First-principles data

crystal, symmetry, system, method, result, experiment
monoclinic Mn2Al2O7, P2/m, -, HSE06 hybrid DFT, theoretical band gap 2.53 eV, -
orthorhombic CuRh2O4, Pnma, -, r2SCAN+U, volume 10.7 Å³/atom, "CuRh2O4 (I41/amd): volume = 10.76 Å³/atom (295 K, diffraction)"
trigonal ZrSn2O6(2-1-12) slab, P-31m, -, r2SCAN meta-GGA, surface energy 1.36 J/m2, -
Ti3BO, Cmcm, (011) surface, r2SCAN meta-GGA, surface energy 2.20 J/m2, -
cubic TiNbFe2, Fm-3m, -, DFT (PBEsol), energy of formation -0.24 eV/atom, -
monoclinic SrLa3SbSe4, P21/m, -, r2SCAN meta-GGA, volume 30.8 Å³/atom, -
Cs35Au36, P-6m2, -, r2SCAN meta-GGA, density 6.71 g/cm³; energy above competing phases 13 meV/atom; cohesive energy 2.42 eV/atom; states at Fermi level 0.30 per eV per atom, -
tetragonal Y3Fe4B4H2, I4/mmm, -, r2SCAN meta-GGA, largest atomic moment 1.68 μB; magnetisation 0.00 T; size of the spin polarisation at Fermi level 0.00 %; lead of parallel spins over the best other order -4 meV per magnetic atom, -
hexagonal YCu2, P6/mmm, -, r2SCAN meta-GGA, net moment 0.00 μB/atom, -
tetragonal Sr2FeGaAsO3, P4/nmm, -, DFT (PBEsol), volume 14.7 Å³/atom, -
orthorhombic ZnWSiN4, I212121, -, r2SCAN meta-GGA, net moment 0.00 μB/atom, -
trigonal Mn3Sc4In6Al11O36, P321, -, r2SCAN meta-GGA, shear modulus 95 GPa; Young's modulus 246 GPa, -